CB4Cl6O (R3m) by PET-OMAD-S+D3(BJ) (machine-learned potential) => cell volume per atom 20.6 A^3/atom [expt.: volume = 22.69 Å³/atom (292 K, diffraction)]
IrMn₃Ag₂ (Pm) by r²SCAN => cell volume per atom 15.6 A^3/atom
NbPd6Cu (Cmmm), P4/mmm order by GGA-PBEsol => cell volume per atom 14.4 A^3/atom
Cr₃N₂ (R3̄c) by r²SCAN => cell volume per atom 8.9 A^3/atom
Pb₃HgTe₄ (C2/c), P1 order with 42% unlike pairs by r²SCAN => cell volume per atom 34.5 A^3/atom
C₄H₇BrAtNS₂ (Cc) by PET-MAD-S 1.6 (machine-learned potential) => cell volume per atom 15.3 A^3/atom
GeSbTe3 (R3m) by r2SCAN+rVV10 => cell volume per atom 30.3 A^3/atom
CoCu₂Al₄ (C2/m), +2% biaxial strain in the (001) plane by MACE-MPA-0 (machine-learned potential) => cell volume per atom 13.6 A^3/atom
MgCd₄Zn₂Te₇ (Imm2), -2% uniaxial strain along [100] by r²SCAN => cell volume per atom 32.8 A^3/atom
La3LuBiSb3 (Amm2) by GAM => cell volume per atom 35.5 A^3/atom
Mg₂In₄AlZnSn₄ (I222), -1% biaxial strain in the (010) plane by GGA-PBEsol => cell volume per atom 24.0 A^3/atom
rhombohedral LaAlO3 (R-3c) by r²SCAN => cell volume per atom 10.9 A^3/atom [expt.: volume = 11.05 Å³/atom (diffraction)]
HfTaGaC (P3̄m1) by MS1 => cell volume per atom 15.0 A^3/atom
Co₄Ru₃Al (Cm) by GGA-PBEsol => cell volume per atom 11.8 A^3/atom
stannite Cu₂ZnGeSe₄, +1.5% biaxial strain in the (110) plane by r²SCAN => cell volume per atom 22.2 A^3/atom [expt.: unstrained Cu2ZnGeSe4 (I-42m): volume = 21.73 Å³/atom (diffraction)]
Zr3NbO8 (Pmm2) by GGA-PBEsol => cell volume per atom 10.9 A^3/atom